Relaxed structures from a DFT study of Ni on Ge's site in Ge (Fd-3m)

They can include metastable forms and reference structures, such as a clean host or a free molecule. Learned potentials proposed many of the starting structures, and made any amorphous part.

A periodic cell (Ge127Ni, charge -2), relaxed in r2SCAN:
128
Lattice="11.353 -11.353 0 11.353 0 11.353 0 -11.353 11.353" pbc="T T T"
Ge 10.783 -9.38 1.954
Ge 7.821 -6.403 2.105
Ge 4.966 -3.546 2.115
Ge 2.025 -0.592 2.064
Ge 12.118 -13.46 3.538
Ge 9.277 -10.623 3.498
Ge 6.403 -7.806 3.543
Ge 3.552 -4.958 3.551
Ge 10.65 -12.068 4.944
Ge 7.831 -9.24 4.945
Ge 13.49 -9.231 4.941
Ge 10.661 -6.414 4.943
Ge 4.97 -6.392 4.957
Ge 7.815 -3.552 4.958
Ge 2.12 -3.547 4.971
Ge 4.974 -0.703 4.972
Ge 12.069 -16.322 6.386
Ge 9.23 -13.472 6.383
Ge 14.91 -13.489 6.383
Ge 6.388 -10.64 6.376
Ge 12.065 -10.643 6.372
Ge 3.553 -7.804 6.386
Ge 9.227 -7.806 6.374
Ge 6.388 -4.968 6.377
Ge 10.64 -14.904 7.802
Ge 7.797 -12.063 7.805
Ge 13.483 -12.065 7.798
Ge 4.957 -9.236 7.811
Ge 10.648 -9.226 7.799
Ge 16.324 -9.221 7.802
Ge 2.119 -6.391 7.801
Ge 7.807 -6.387 7.798
Ge 13.483 -6.375 7.806
Ge 4.97 -3.553 7.809
Ge 10.657 -3.531 7.817
Ge 7.808 -0.7 7.799
Ge 12.093 -19.178 9.232
Ge 9.229 -16.324 9.232
Ge 14.903 -16.334 9.219
Ge 6.366 -13.465 9.237
Ge 12.067 -13.488 9.221
Ge 17.751 -13.484 9.217
Ge 9.217 -10.636 9.221
Ge 14.906 -10.648 9.22
Ge 6.378 -7.803 9.215
Ge 12.058 -7.796 9.222
Ge 9.222 -4.956 9.215
Ge 3.496 -10.607 9.259
Ge 10.638 -17.769 10.635
Ge 7.797 -14.899 10.636
Ge 13.482 -14.915 10.644
Ge 10.639 -12.066 10.636
Ge 16.333 -12.063 10.643
Ge 7.792 -9.223 10.646
Ge 13.486 -9.22 10.636
Ge 19.181 -9.216 10.633
Ge 10.644 -6.369 10.645
Ge 16.316 -6.372 10.636
Ge 4.921 -12.058 10.653
Ge 1.952 -9.335 10.732
Ge 4.952 -6.407 10.652
Ge 7.825 -3.53 10.652
Ge 13.477 -3.494 10.654
Ge 10.736 -0.513 10.731
Ge 14.843 -19.214 12.019
Ge 20.629 -13.419 12.019
Ni 12.114 -22.053 12.061
Ge 9.269 -19.206 12.096
Ge 6.392 -16.324 12.068
Ge 12.06 -16.345 12.056
Ge 17.737 -16.318 12.052
Ge 9.219 -13.485 12.062
Ge 14.906 -13.486 12.055
Ge 3.516 -13.445 12.13
Ge 6.362 -10.641 12.06
Ge 12.06 -10.641 12.054
Ge 17.76 -10.639 12.055
Ge 9.219 -7.797 12.055
Ge 14.902 -7.797 12.061
Ge 12.061 -4.938 12.06
Ge 13.484 -17.771 13.476
Ge 10.646 -14.914 13.474
Ge 16.324 -14.907 13.483
Ge 7.795 -12.061 13.477
Ge 13.484 -12.065 13.475
Ge 19.183 -12.064 13.478
Ge 4.927 -9.231 13.481
Ge 10.641 -9.218 13.478
Ge 16.33 -9.224 13.475
Ge 7.802 -6.377 13.481
Ge 13.48 -6.371 13.476
Ge 10.654 -3.499 13.479
Ge 12.04 -19.221 14.843
Ge 14.892 -22.05 14.895
Ge 17.724 -19.162 14.883
Ge 9.227 -16.338 14.896
Ge 14.895 -16.333 14.891
Ge 20.586 -16.297 14.883
Ge 6.382 -13.488 14.903
Ge 12.061 -13.486 14.894
Ge 17.748 -13.477 14.892
Ge 9.219 -10.643 14.896
Ge 14.904 -10.64 14.894
Ge 12.064 -7.796 14.896
Ge 16.318 -17.743 16.322
Ge 13.486 -14.906 16.316
Ge 19.16 -14.898 16.322
Ge 10.645 -12.062 16.316
Ge 16.323 -12.066 16.316
Ge 7.796 -9.217 16.312
Ge 13.481 -9.223 16.318
Ge 10.639 -6.373 16.313
Ge 17.744 -22.001 17.738
Ge 14.89 -19.163 17.737
Ge 20.578 -19.155 17.728
Ge 12.058 -16.319 17.731
Ge 17.737 -16.319 17.741
Ge 9.225 -13.484 17.739
Ge 14.893 -13.474 17.739
Ge 12.057 -10.637 17.743
Ge 19.159 -17.739 19.16
Ge 16.316 -14.893 19.159
Ge 13.478 -12.057 19.171
Ge 10.635 -9.212 19.162
Ge 20.589 -22.018 20.576
Ge 17.739 -19.158 20.584
Ge 14.883 -16.293 20.589
Ge 12.026 -13.415 20.621

A periodic cell (Ge127Ni), relaxed in r2SCAN:
128
Lattice="11.353 -11.353 0 11.353 0 11.353 0 -11.353 11.353" pbc="T T T"
Ge 10.744 -9.324 2.044
Ge 2.013 -0.591 1.998
Ge 7.809 -6.39 2.126
Ge 4.955 -3.535 2.119
Ge 12.071 -13.448 3.504
Ge 9.243 -10.627 3.521
Ge 6.386 -7.807 3.54
Ge 3.543 -4.963 3.536
Ge 10.641 -12.062 4.944
Ge 13.482 -9.222 4.944
Ge 2.128 -3.533 4.946
Ge 4.953 -0.708 4.947
Ge 7.809 -9.22 4.959
Ge 4.964 -6.383 4.958
Ge 10.64 -6.39 4.958
Ge 7.803 -3.546 4.958
Ge 12.064 -16.319 6.38
Ge 9.227 -13.484 6.375
Ge 14.897 -13.477 6.376
Ge 6.384 -10.646 6.381
Ge 12.063 -10.643 6.367
Ge 3.551 -7.805 6.386
Ge 9.227 -7.807 6.381
Ge 6.386 -4.966 6.377
Ge 10.645 -14.903 7.799
Ge 7.807 -12.063 7.796
Ge 13.478 -12.059 7.797
Ge 4.966 -9.221 7.809
Ge 10.648 -9.229 7.798
Ge 16.322 -9.225 7.799
Ge 2.133 -6.393 7.809
Ge 7.805 -6.385 7.796
Ge 13.483 -6.389 7.797
Ge 4.966 -3.547 7.794
Ge 10.64 -3.548 7.807
Ge 7.811 -0.713 7.81
Ge 9.231 -16.327 9.224
Ge 14.902 -16.319 9.219
Ge 6.39 -13.484 9.219
Ge 12.064 -13.483 9.216
Ge 17.738 -13.482 9.219
Ge 3.529 -10.63 9.243
Ge 9.224 -10.643 9.217
Ge 14.902 -10.645 9.217
Ge 6.389 -7.805 9.221
Ge 12.061 -7.804 9.217
Ge 9.224 -4.969 9.22
Ge 12.085 -19.192 9.257
Ge 10.648 -17.757 10.644
Ge 7.812 -14.901 10.639
Ge 13.481 -14.902 10.64
Ge 4.96 -12.063 10.635
Ge 10.645 -12.062 10.635
Ge 16.32 -12.062 10.642
Ge 7.807 -9.226 10.642
Ge 13.482 -9.225 10.636
Ge 19.176 -9.23 10.645
Ge 4.968 -6.386 10.632
Ge 10.646 -6.386 10.641
Ge 16.32 -6.392 10.639
Ge 7.807 -3.547 10.633
Ge 13.482 -3.538 10.634
Ge 2.058 -9.323 10.744
Ge 10.743 -0.637 10.742
Ni 12.04 -21.972 12.038
Ge 14.886 -19.174 12.044
Ge 20.595 -13.466 12.044
Ge 9.254 -19.188 12.08
Ge 6.385 -16.319 12.051
Ge 12.065 -16.329 12.057
Ge 17.739 -16.319 12.065
Ge 9.228 -13.479 12.059
Ge 14.898 -13.48 12.059
Ge 3.517 -13.449 12.062
Ge 6.379 -10.641 12.056
Ge 12.062 -10.642 12.057
Ge 17.747 -10.646 12.059
Ge 9.226 -7.806 12.059
Ge 14.898 -7.807 12.061
Ge 12.059 -4.957 12.056
Ge 13.483 -17.752 13.476
Ge 10.651 -14.9 13.475
Ge 16.32 -14.899 13.477
Ge 7.806 -12.057 13.473
Ge 13.48 -12.061 13.481
Ge 19.173 -12.064 13.476
Ge 4.959 -9.218 13.475
Ge 10.646 -9.225 13.482
Ge 16.32 -9.231 13.476
Ge 7.807 -6.386 13.477
Ge 13.474 -6.385 13.474
Ge 10.638 -3.537 13.477
Ge 14.87 -22.003 14.856
Ge 12.047 -19.176 14.874
Ge 17.742 -19.159 14.898
Ge 9.227 -16.319 14.892
Ge 14.899 -16.32 14.893
Ge 20.577 -16.321 14.899
Ge 6.383 -13.476 14.89
Ge 12.061 -13.48 14.902
Ge 17.739 -13.477 14.894
Ge 9.225 -10.645 14.901
Ge 14.898 -10.64 14.901
Ge 12.064 -7.804 14.903
Ge 16.32 -17.739 16.311
Ge 13.483 -14.901 16.317
Ge 19.157 -14.899 16.312
Ge 10.645 -12.061 16.324
Ge 16.318 -12.062 16.318
Ge 7.808 -9.224 16.321
Ge 13.479 -9.226 16.326
Ge 10.643 -6.386 16.322
Ge 17.739 -21.997 17.733
Ge 14.903 -19.161 17.728
Ge 20.58 -19.16 17.745
Ge 12.066 -16.319 17.733
Ge 17.741 -16.322 17.734
Ge 9.224 -13.483 17.74
Ge 14.9 -13.481 17.741
Ge 12.061 -10.643 17.75
Ge 19.159 -17.741 19.159
Ge 16.321 -14.902 19.156
Ge 13.483 -12.063 19.169
Ge 10.645 -9.225 19.175
Ge 20.612 -22.018 20.608
Ge 17.747 -19.166 20.578
Ge 14.901 -16.323 20.573
Ge 12.048 -13.461 20.594

A periodic cell (Ge127Ni, charge -1, net moment 1 μB), relaxed in r2SCAN:
128
Lattice="11.353 -11.353 0 11.353 0 11.353 0 -11.353 11.353" pbc="T T T"
Ge 10.749 -9.329 1.984
Ge 2.017 -0.594 2.002
Ge 7.812 -6.391 2.119
Ge 4.963 -3.543 2.119
Ge 12.099 -13.453 3.51
Ge 9.263 -10.627 3.5
Ge 6.393 -7.808 3.543
Ge 3.551 -4.963 3.546
Ge 10.65 -12.064 4.936
Ge 7.822 -9.23 4.948
Ge 13.485 -9.23 4.934
Ge 10.649 -6.402 4.948
Ge 4.967 -6.39 4.962
Ge 2.123 -3.538 4.952
Ge 7.81 -3.546 4.961
Ge 4.959 -0.703 4.951
Ge 12.068 -16.318 6.381
Ge 9.23 -13.476 6.372
Ge 14.902 -13.481 6.374
Ge 6.386 -10.643 6.379
Ge 12.064 -10.643 6.366
Ge 3.55 -7.805 6.392
Ge 9.227 -7.808 6.375
Ge 6.387 -4.967 6.378
Ge 10.642 -14.9 7.796
Ge 7.804 -12.063 7.796
Ge 13.48 -12.061 7.795
Ge 4.96 -9.229 7.815
Ge 10.648 -9.229 7.795
Ge 16.319 -9.223 7.795
Ge 2.123 -6.389 7.806
Ge 7.808 -6.386 7.796
Ge 13.483 -6.383 7.797
Ge 4.966 -3.546 7.797
Ge 10.648 -3.541 7.813
Ge 7.808 -0.703 7.804
Ge 9.232 -16.321 9.226
Ge 14.904 -16.325 9.217
Ge 6.38 -13.472 9.228
Ge 12.064 -13.483 9.217
Ge 17.743 -13.483 9.216
Ge 9.222 -10.641 9.217
Ge 14.902 -10.645 9.216
Ge 6.386 -7.803 9.217
Ge 12.061 -7.803 9.216
Ge 9.224 -4.965 9.218
Ge 12.093 -19.184 9.252
Ge 3.51 -10.619 9.264
Ge 10.644 -17.755 10.638
Ge 7.802 -14.901 10.638
Ge 13.482 -14.907 10.639
Ge 4.944 -12.061 10.648
Ge 10.642 -12.064 10.637
Ge 16.326 -12.061 10.64
Ge 7.801 -9.226 10.641
Ge 13.484 -9.222 10.636
Ge 19.174 -9.223 10.637
Ge 4.967 -6.39 10.641
Ge 10.648 -6.381 10.641
Ge 16.321 -6.383 10.638
Ge 7.809 -3.545 10.64
Ge 13.482 -3.523 10.647
Ge 2.025 -9.301 10.757
Ge 10.719 -0.607 10.753
Ni 12.063 -22 12.031
Ge 14.882 -19.177 12.04
Ge 20.594 -13.462 12.04
Ge 9.249 -19.183 12.081
Ge 6.388 -16.321 12.063
Ge 12.063 -16.331 12.058
Ge 17.738 -16.317 12.062
Ge 3.525 -13.457 12.096
Ge 9.222 -13.481 12.06
Ge 14.903 -13.483 12.055
Ge 6.376 -10.641 12.06
Ge 12.063 -10.641 12.056
Ge 17.751 -10.643 12.058
Ge 9.225 -7.803 12.055
Ge 14.902 -7.802 12.06
Ge 12.062 -4.954 12.06
Ge 13.485 -17.753 13.479
Ge 10.648 -14.903 13.476
Ge 16.319 -14.903 13.483
Ge 7.804 -12.058 13.479
Ge 13.485 -12.062 13.477
Ge 19.17 -12.067 13.48
Ge 4.949 -9.225 13.48
Ge 10.646 -9.22 13.48
Ge 16.324 -9.227 13.476
Ge 7.807 -6.384 13.48
Ge 13.481 -6.38 13.478
Ge 10.645 -3.527 13.48
Ge 14.875 -22.031 14.862
Ge 12.045 -19.197 14.854
Ge 17.739 -19.163 14.893
Ge 9.228 -16.325 14.896
Ge 14.897 -16.323 14.9
Ge 20.584 -16.315 14.895
Ge 6.385 -13.483 14.897
Ge 12.061 -13.479 14.899
Ge 17.739 -13.48 14.899
Ge 9.227 -10.641 14.901
Ge 14.9 -10.639 14.9
Ge 12.066 -7.801 14.903
Ge 16.323 -17.741 16.317
Ge 13.483 -14.898 16.322
Ge 19.158 -14.903 16.318
Ge 10.648 -12.059 16.325
Ge 16.318 -12.064 16.321
Ge 7.807 -9.221 16.323
Ge 13.48 -9.226 16.328
Ge 10.642 -6.384 16.323
Ge 17.739 -22 17.732
Ge 14.895 -19.163 17.725
Ge 20.584 -19.163 17.748
Ge 12.061 -16.319 17.731
Ge 17.739 -16.321 17.744
Ge 9.226 -13.482 17.743
Ge 14.894 -13.474 17.749
Ge 12.061 -10.641 17.754
Ge 19.161 -17.741 19.163
Ge 16.318 -14.897 19.162
Ge 13.478 -12.059 19.182
Ge 10.643 -9.225 19.183
Ge 20.601 -22.027 20.604
Ge 17.739 -19.165 20.578
Ge 14.893 -16.312 20.581
Ge 12.037 -13.445 20.616

A periodic cell (Ge53Ni), relaxed in HSE06 with forces of up to 0.12 eV/Å left:
54
Lattice="8.5147 -8.5147 0 8.5147 0 8.5147 0 -8.5147 8.5147" pbc="T T T"
Ge 7.902 -6.496 1.952
Ge 2.036 -0.616 1.953
Ge 4.975 -3.548 2.146
Ge 9.249 -10.61 3.477
Ge 6.422 -7.784 3.479
Ge 3.552 -4.971 3.553
Ge 7.816 -9.219 4.913
Ge 10.647 -6.394 4.921
Ge 4.985 -6.391 4.958
Ge 7.817 -3.551 4.969
Ge 2.132 -3.543 4.961
Ge 4.967 -0.709 4.966
Ge 6.414 -10.627 6.36
Ge 12.058 -10.636 6.38
Ge 9.229 -7.808 6.357
Ge 3.541 -7.745 6.448
Ge 6.403 -4.979 6.378
Ge 9.286 -13.505 6.453
Ge 7.834 -12.041 7.788
Ge 4.999 -9.206 7.784
Ge 10.641 -9.214 7.795
Ge 7.822 -6.397 7.794
Ge 13.462 -6.398 7.791
Ge 4.97 -3.555 7.77
Ge 10.637 -3.574 7.793
Ge 2.16 -6.381 8.049
Ge 7.778 -0.728 8.077
Ni 9.23 -16.323 9.051
Ge 6.397 -13.482 9.155
Ge 12.135 -13.415 9.248
Ge 3.557 -10.64 9.154
Ge 9.239 -10.631 9.239
Ge 6.405 -7.8 9.238
Ge 12.061 -7.814 9.239
Ge 9.224 -4.98 9.241
Ge 14.826 -10.725 9.258
Ge 10.666 -12.039 10.656
Ge 7.827 -9.209 10.658
Ge 13.467 -9.241 10.663
Ge 4.997 -6.37 10.655
Ge 10.639 -6.401 10.657
Ge 7.797 -3.571 10.662
Ge 12.038 -16.334 11.99
Ge 9.224 -13.52 11.987
Ge 14.926 -13.503 12.114
Ge 6.4 -10.64 12.067
Ge 12.05 -10.626 12.114
Ge 9.233 -7.804 12.116
Ge 13.493 -12.06 13.489
Ge 10.646 -9.203 13.56
Ge 7.829 -6.397 13.561
Ge 12.056 -13.495 14.87
Ge 14.93 -16.36 14.969
Ge 9.2 -10.613 14.972

A periodic cell (Ge53Ni, charge -1, net moment 1 μB), relaxed in HSE06:
54
Lattice="8.5147 -8.5147 0 8.5147 0 8.5147 0 -8.5147 8.5147" pbc="T T T"
Ge 7.937 -6.536 2.075
Ge 4.966 -3.548 2.103
Ge 1.989 -0.562 2.072
Ge 9.234 -10.613 3.515
Ge 6.406 -7.797 3.522
Ge 3.552 -4.96 3.537
Ge 4.971 -6.393 4.945
Ge 2.118 -3.544 4.945
Ge 4.965 -0.705 4.948
Ge 7.796 -9.233 4.957
Ge 10.656 -6.373 4.962
Ge 7.813 -3.549 4.95
Ge 9.285 -13.492 6.412
Ge 12.067 -10.652 6.37
Ge 6.388 -10.645 6.395
Ge 9.225 -7.804 6.376
Ge 3.545 -7.746 6.406
Ge 6.379 -4.961 6.371
Ge 7.827 -12.071 7.792
Ge 4.963 -9.205 7.789
Ge 10.647 -9.229 7.791
Ge 7.803 -6.381 7.791
Ge 13.487 -6.402 7.791
Ge 4.967 -3.548 7.804
Ge 10.625 -3.538 7.794
Ge 2.119 -6.413 7.921
Ge 7.825 -0.671 7.946
Ni 9.231 -16.308 9.099
Ge 6.446 -13.542 9.197
Ge 12.084 -13.463 9.199
Ge 14.88 -10.661 9.199
Ge 3.489 -10.58 9.198
Ge 9.231 -10.644 9.231
Ge 6.387 -7.798 9.23
Ge 12.062 -7.81 9.23
Ge 9.219 -4.965 9.232
Ge 10.659 -12.067 10.639
Ge 7.812 -9.217 10.642
Ge 13.483 -9.239 10.64
Ge 4.966 -6.37 10.641
Ge 10.637 -6.393 10.644
Ge 7.791 -3.541 10.64
Ge 12.04 -16.325 12.036
Ge 9.219 -13.512 12.031
Ge 6.382 -10.651 12.049
Ge 14.916 -13.493 12.082
Ge 12.049 -10.631 12.081
Ge 9.224 -7.805 12.092
Ge 13.484 -12.06 13.478
Ge 10.64 -9.218 13.528
Ge 7.812 -6.39 13.529
Ge 14.909 -16.375 14.926
Ge 12.066 -13.475 14.909
Ge 9.169 -10.626 14.933

A periodic cell (Ge53Ni, charge -2), relaxed in HSE06 with forces of up to 0.12 eV/Å left:
54
Lattice="8.5147 -8.5147 0 8.5147 0 8.5147 0 -8.5147 8.5147" pbc="T T T"
Ge 7.991 -6.589 2.107
Ge 4.964 -3.55 2.09
Ge 1.953 -0.495 2.107
Ge 9.251 -10.606 3.533
Ge 6.405 -7.784 3.544
Ge 3.553 -4.958 3.546
Ge 7.79 -9.24 4.963
Ge 4.963 -6.392 4.959
Ge 10.665 -6.363 4.973
Ge 2.116 -3.55 4.957
Ge 7.81 -3.55 4.954
Ge 4.966 -0.71 4.955
Ge 9.287 -13.512 6.405
Ge 6.381 -10.654 6.404
Ge 12.076 -10.663 6.385
Ge 9.226 -7.803 6.38
Ge 3.527 -7.748 6.395
Ge 6.368 -4.951 6.385
Ge 7.825 -12.093 7.79
Ge 4.943 -9.207 7.786
Ge 10.65 -9.23 7.797
Ge 7.8 -6.378 7.797
Ge 13.509 -6.402 7.786
Ge 4.965 -3.549 7.839
Ge 10.624 -3.513 7.79
Ge 2.016 -6.524 7.918
Ge 7.91 -0.578 7.903
Ge 12.027 -13.523 9.141
Ge 14.937 -10.601 9.137
Ni 9.217 -16.327 9.187
Ge 6.475 -13.573 9.232
Ge 9.234 -10.661 9.233
Ge 3.461 -10.55 9.232
Ge 6.37 -7.796 9.232
Ge 12.08 -7.811 9.232
Ge 9.217 -4.947 9.232
Ge 10.663 -12.105 10.628
Ge 7.808 -9.221 10.635
Ge 13.523 -9.24 10.629
Ge 4.933 -6.363 10.631
Ge 10.641 -6.388 10.635
Ge 7.793 -3.497 10.626
Ge 14.915 -13.479 12.041
Ge 12.058 -10.636 12.041
Ge 12.049 -16.329 12.063
Ge 9.209 -13.513 12.051
Ge 6.378 -10.655 12.055
Ge 9.225 -7.804 12.084
Ge 13.485 -12.059 13.458
Ge 10.652 -9.232 13.5
Ge 7.799 -6.374 13.5
Ge 14.915 -16.375 14.9
Ge 12.077 -13.461 14.922
Ge 9.163 -10.617 14.91

A periodic cell (Ge53Ni, charge -3, net moment 1 μB), relaxed in HSE06:
54
Lattice="8.5147 -8.5147 0 8.5147 0 8.5147 0 -8.5147 8.5147" pbc="T T T"
Ge 7.945 -6.518 2.02
Ge 1.992 -0.558 2.016
Ge 4.961 -3.545 2.106
Ge 9.285 -10.593 3.523
Ge 6.426 -7.737 3.525
Ge 3.551 -4.956 3.574
Ge 7.802 -9.219 4.932
Ge 10.646 -6.376 4.939
Ge 4.96 -6.412 4.967
Ge 2.095 -3.546 4.966
Ge 7.824 -3.545 4.963
Ge 4.962 -0.682 4.962
Ge 9.275 -13.505 6.419
Ge 12.076 -10.661 6.388
Ge 6.392 -10.633 6.386
Ge 9.223 -7.8 6.382
Ge 3.52 -7.749 6.418
Ge 6.36 -4.946 6.389
Ge 7.798 -12.086 7.79
Ge 4.938 -9.226 7.787
Ge 10.648 -9.227 7.799
Ge 7.794 -6.375 7.798
Ge 13.508 -6.377 7.789
Ge 10.645 -3.515 7.788
Ge 2.013 -6.5 7.906
Ge 4.961 -3.546 7.855
Ge 7.906 -0.598 7.886
Ni 9.21 -16.322 9.176
Ge 12.019 -13.52 9.165
Ge 9.22 -10.656 9.229
Ge 14.939 -10.598 9.16
Ge 6.366 -7.803 9.228
Ge 12.078 -7.798 9.228
Ge 9.223 -4.945 9.227
Ge 6.425 -13.519 9.277
Ge 3.503 -10.597 9.275
Ge 10.64 -12.098 10.639
Ge 7.799 -9.224 10.643
Ge 13.525 -9.213 10.635
Ge 4.925 -6.384 10.639
Ge 10.644 -6.378 10.642
Ge 7.809 -3.497 10.635
Ge 12.02 -16.37 12.045
Ge 9.165 -13.516 12.044
Ge 14.908 -13.479 12.038
Ge 12.057 -10.628 12.037
Ge 6.373 -10.648 12.083
Ge 9.222 -7.801 12.084
Ge 13.482 -12.054 13.457
Ge 10.65 -9.229 13.5
Ge 7.795 -6.372 13.499
Ge 14.917 -16.367 14.923
Ge 12.061 -13.477 14.903
Ge 9.168 -10.619 14.925

A periodic cell (Ge53Ni, charge -4), relaxed in HSE06:
54
Lattice="8.5147 -8.5147 0 8.5147 0 8.5147 0 -8.5147 8.5147" pbc="T T T"
Ge 7.903 -6.487 1.926
Ge 2.025 -0.622 1.927
Ge 4.961 -3.558 2.142
Ge 9.32 -10.606 3.493
Ge 6.432 -7.709 3.489
Ge 3.54 -4.979 3.594
Ge 7.813 -9.218 4.867
Ge 10.628 -6.399 4.871
Ge 4.945 -6.443 4.979
Ge 2.078 -3.571 4.981
Ge 7.833 -3.544 4.974
Ge 4.97 -0.675 4.973
Ge 6.403 -10.623 6.342
Ge 9.282 -13.54 6.446
Ge 12.081 -10.677 6.382
Ge 9.219 -7.809 6.352
Ge 3.484 -7.744 6.449
Ge 6.348 -4.951 6.382
Ge 7.783 -12.09 7.765
Ge 4.931 -9.247 7.766
Ge 10.644 -9.235 7.784
Ge 7.791 -6.388 7.784
Ge 13.505 -6.373 7.765
Ge 10.654 -3.53 7.764
Ge 4.955 -3.558 7.864
Ge 1.914 -6.594 7.986
Ge 7.991 -0.529 7.96
Ge 11.984 -13.557 9.133
Ge 14.962 -10.583 9.126
Ge 9.214 -10.67 9.217
Ge 6.353 -7.816 9.217
Ge 12.084 -7.805 9.215
Ge 9.221 -4.95 9.215
Ni 9.208 -16.341 9.306
Ge 6.381 -13.484 9.272
Ge 3.544 -10.656 9.273
Ge 10.635 -12.12 10.628
Ge 7.797 -9.229 10.639
Ge 13.54 -9.222 10.622
Ge 4.902 -6.395 10.627
Ge 10.639 -6.391 10.636
Ge 7.805 -3.493 10.623
Ge 12.008 -16.424 12.007
Ge 9.121 -13.528 12.01
Ge 14.906 -13.493 12.014
Ge 12.053 -10.634 12.014
Ge 6.379 -10.647 12.102
Ge 9.219 -7.809 12.096
Ge 13.479 -12.064 13.436
Ge 10.656 -9.247 13.506
Ge 7.78 -6.373 13.506
Ge 12.039 -13.507 14.857
Ge 9.154 -10.606 14.949
Ge 14.941 -16.391 14.953

A periodic cell (Ge53Ni, net moment 2 μB), relaxed in HSE06:
54
Lattice="8.5147 -8.5147 0 8.5147 0 8.5147 0 -8.5147 8.5147" pbc="T T T"
Ge 7.814 -6.393 2.143
Ge 4.967 -3.548 2.143
Ge 2.124 -0.7 2.146
Ge 9.224 -10.649 3.538
Ge 6.375 -7.799 3.539
Ge 3.542 -4.971 3.543
Ge 7.808 -9.219 4.951
Ge 4.945 -6.391 4.979
Ge 10.647 -6.385 4.956
Ge 2.124 -3.57 4.981
Ge 7.805 -3.529 4.978
Ge 4.986 -0.709 4.978
Ge 9.245 -13.517 6.411
Ge 6.391 -10.639 6.368
Ge 12.068 -10.65 6.375
Ge 3.511 -7.777 6.412
Ge 9.226 -7.803 6.379
Ge 6.378 -4.962 6.375
Ge 7.821 -12.056 7.783
Ge 4.974 -9.208 7.78
Ge 10.648 -9.226 7.79
Ge 7.803 -6.381 7.79
Ge 13.478 -6.396 7.783
Ge 4.963 -3.552 7.81
Ge 10.633 -3.55 7.787
Ge 2.011 -6.505 7.923
Ge 7.9 -0.612 7.9
Ge 6.399 -13.49 9.172
Ge 12.031 -13.513 9.162
Ge 3.541 -10.628 9.172
Ge 9.226 -10.64 9.223
Ge 14.922 -10.619 9.162
Ge 6.388 -7.801 9.221
Ge 12.064 -7.806 9.22
Ge 9.224 -4.967 9.222
Ni 9.209 -16.339 9.345
Ge 10.66 -12.068 10.615
Ge 7.811 -9.216 10.636
Ge 13.495 -9.232 10.617
Ge 4.962 -6.37 10.616
Ge 10.64 -6.391 10.634
Ge 7.797 -3.533 10.614
Ge 9.236 -13.473 12.049
Ge 14.904 -13.475 12.042
Ge 12.068 -10.64 12.043
Ge 12.077 -16.313 12.051
Ge 6.393 -10.638 12.055
Ge 9.226 -7.804 12.071
Ge 13.485 -12.059 13.462
Ge 10.656 -9.224 13.48
Ge 7.802 -6.376 13.48
Ge 14.932 -16.333 14.914
Ge 12.065 -13.478 14.884
Ge 9.216 -10.612 14.913

A periodic cell (Ge53Ni, charge -1, net moment 3 μB), relaxed in HSE06:
54
Lattice="8.5147 -8.5147 0 8.5147 0 8.5147 0 -8.5147 8.5147" pbc="T T T"
Ge 7.802 -6.377 2.085
Ge 4.967 -3.547 2.137
Ge 2.134 -0.717 2.086
Ge 9.25 -10.645 3.533
Ge 6.385 -7.774 3.531
Ge 3.546 -4.969 3.56
Ge 7.816 -9.211 4.925
Ge 10.637 -6.394 4.928
Ge 4.945 -6.403 4.982
Ge 2.113 -3.569 4.984
Ge 7.818 -3.528 4.982
Ge 4.986 -0.695 4.98
Ge 9.245 -13.517 6.426
Ge 6.398 -10.629 6.354
Ge 12.07 -10.65 6.38
Ge 3.509 -7.778 6.426
Ge 9.226 -7.803 6.377
Ge 6.378 -4.96 6.38
Ge 7.806 -12.055 7.779
Ge 4.971 -9.222 7.778
Ge 10.648 -9.225 7.792
Ge 7.803 -6.383 7.792
Ge 13.48 -6.383 7.779
Ge 4.964 -3.551 7.815
Ge 10.647 -3.553 7.78
Ge 2.002 -6.51 7.921
Ge 7.918 -0.599 7.905
Ge 6.376 -13.467 9.201
Ge 12.027 -13.516 9.165
Ge 3.562 -10.654 9.2
Ge 9.223 -10.644 9.223
Ge 14.931 -10.614 9.164
Ge 6.383 -7.807 9.223
Ge 12.068 -7.801 9.222
Ge 9.228 -4.963 9.222
Ni 9.214 -16.332 9.376
Ge 10.653 -12.075 10.619
Ge 7.807 -9.221 10.639
Ge 13.503 -9.226 10.618
Ge 4.952 -6.377 10.619
Ge 10.643 -6.387 10.638
Ge 7.802 -3.529 10.618
Ge 12.066 -16.341 12.043
Ge 9.207 -13.478 12.045
Ge 14.906 -13.481 12.04
Ge 12.065 -10.636 12.04
Ge 6.389 -10.64 12.073
Ge 9.225 -7.804 12.076
Ge 13.484 -12.059 13.454
Ge 10.656 -9.227 13.484
Ge 7.8 -6.375 13.484
Ge 14.937 -16.336 14.933
Ge 12.057 -13.489 14.869
Ge 9.213 -10.609 14.933
